Simulation summary

Formula & Symmetry & Case & Method & Remark & Result & measured \\
\hline
alpha-quartz GeO2 (0001) & - & 7.6 Å film & GGA-PBE & - & ionization potential 8.20 eV & - \\
Si3Ge2Sn & P3m1 & P substituting for Ge (next to 4 Si), under +1% of biaxial strain in the (0001) plane (on the ordered crystal's own axes), 1 in 8 & WC & doubtful & total spin magnetic moment of the cell 0.316 μ_B; maximum spin magnetic moment on a single atom 0.016 μ_B & - \\
orthorhombic TiNiSi (001) & - & 3.5 Å film & GGA-PBEsol & - & γ_surf 2.59 J/m2 & - \\
Zn2SeTe & P3m1 & - & Stillinger-Weber (force field) & without LO-TO splitting & maximum zone-center phonon frequency (no LO-TO splitting) 314 cm-1 & - \\
Ag5Pb2O6 & P-31m & Au replacing Ag (3-fold site), 1 in 10 & GGA-PBEsol & - & cell parameter a 5.911 Å; lattice constant c 6.436 Å; average distance from the impurity site to the 3 nearest atoms 2.299 Å; volumetric strain based on volume per atom 0.058 % & - \\
ZrAsBr & P3m1 & 2D sheet, 1 layer & optB88-vdW & doubtful & conduction-band effective mass 3.56 m_0 & - \\
Ti2Co3Al3 (11-20) & R3m & 5.5 Å film & r²SCAN & doubtful: it includes the strain energy of another functional's geometry & γ_surf 1.42 J/m2 & - \\
Ag & R-3m & (0001) surface, 14.2 Å film & GGA-PBE & - & calculated band-gap energy 0.00 eV & bulk Ag (phase not stated): band gap 0 eV (a metal, no gap) \\
TiMo & - & slab model of the (010) surface, about 9 Å thick ({110} on the underlying cubic axes) & LDA & - & work function φ 4.86 eV & - \\
In3PbAl8 & P-3m1 & - & LDA & - & volume per atom 19.6 Å³/atom & - \\
Mg2SnS3 & Immm & - & r²SCAN & - & directionally averaged hole effective mass (harmonic mean) 0.239 m_0; isotropic shear modulus μ (Hill approximation) 38.84 GPa; E_Hill 98.17 GPa; Hill-averaged Poisson ratio 0.264; longitudinal sound velocity vl (polycrystalline) 5.797 km/s & - \\
HfZrP2Cl2 & Pm & - & GGA-PBE & doubtful & directionally averaged hole effective mass (harmonic mean) 1.454 m_0 & - \\
ScSbTe3 & P2/m & 2D sheet, 1 layer & PBE+D3(BJ) & - & conduction-band effective mass 0.28 m_0 & - \\
Cd2As3I & C2/c & - & MACE-MPA-0 (machine-learned potential) & - & volume per atom 28.2 Å³/atom & volume 26.35 Å³/atom (diffraction) \\
SrPtAs & P63/mmc & Ca replacing Sr, 12.5% Ca & GGA-PBE & doubtful & density of states N(E) averaged over approximately EF ± 0.4 eV 0.539 states/eV per atom & - \\
VO2(B) & C2/m & (100) surface, 5.7 Å film & GGA-PBEsol & - & calculated band-gap energy 0.00 eV & VO2 (C2/m): band gap 0.6 eV (give or take 0.1, in a phase that strain holds, at an unstated temperature, by infrared spectroscopy and ellipsometry, on a twinned crystal) \\
Be2Cr (10-10) & P63/mmc & 7.3 Å film & MACE-MPA-0 (machine-learned potential) & - & γ_surf 2.73 J/m2 & - \\
ZrTa2Nb3N6 & Pm & - & GGA-PBEsol & - & cell parameter a 2.983 Å; b-axis length 5.512 Å; lattice constant c 7.903 Å; density ρ 10.62 g/cm³; mean nearest-neighbour (NN) spacing 2.183 Å; mean Zr–neighbor distance (6 nearest neighbors) 2.255 Å & - \\
SnGeSi14 & Cm & - & GFN1-xTB (tight binding) & doubtful: the gap is so narrow that the bands may be inverted & conduction-band effective mass 0.38 m_0 & - \\
ZrTaS4 & P2/m & - & PBE+D3(BJ) & - & volume per atom 19.9 Å³/atom & - \\
ordered Sn0.2Ge0.4Si0.4 & R3m & - & GFN1-xTB (tight binding) & - & elastic constant C44 25.30 GPa; Hill-averaged Poisson ratio 0.310; Vickers hardness predicted by an empirical model 4.302 GPa & - \\
PdNiSi2 (110) & Pmm2 & 9.1 Å film & r²SCAN & - & work function φ 4.77 eV & - \\
V2CN (110) & P4/mmm & 4.1 Å film & LDA & - & density of states N(E) averaged over approximately EF ± 0.2 eV 0.923 states/eV per atom & - \\
K4ZnAs2 & R-3m & Au substituting for Zn, 1 in 4 & PBE0 & - & calculated energy of the lowest unoccupied state relative to the highest occupied state 1.311 eV; total spin magnetic moment of the cell 1 μ_B; maximum spin magnetic moment on a single atom 0.169 μ_B & - \\
NbSi5C6 & P3m1 & B replacing C (site 3 of 6), 4.17% B & r²SCAN & - & density of states N(E) averaged over approximately EF ± 0.4 eV 0.157 states/eV per atom & - \\
Sc3InAlN5 & Imm2 & (010) surface, 6.7 Å film & r²SCAN & - & ionization potential 4.08 eV & - \\
Ag2CuSn & Pmn21 & - & WC & doubtful: it includes the strain energy of another functional's geometry & E_f 0.01 eV per atom & - \\
rocksalt PbSe (110) & - & 8.8 Å film & HSE06 & - & ionization potential 5.12 eV & - \\
Ca2CuO3 & - & slab model of the (001) surface, about 12 Å thick, with Sr for the outermost Ca & PBE+D3(BJ) & doubtful & density of states N(E) averaged over approximately EF ± 0.2 eV 0.120 states/eV per atom & - \\
Cs2PtIBr3 & Amm2 & - & GGA-PBEsol & - & calculated max. energy gap near EF 1.552 eV; calculated energy of the lowest unoccupied state relative to the highest occupied state 1.552 eV & - \\
ordered PtGe0.5Si0.5 (100) & Pmn21 & 3.6 Å film & SevenNet-0 (machine-learned potential) & - & γ_surf 0.97 J/m2 & - \\
InN & - & slab model of the (11-20) surface, about 7 Å thick, with Ga for the outermost In & SCAN & - & ionization potential 5.93 eV & - \\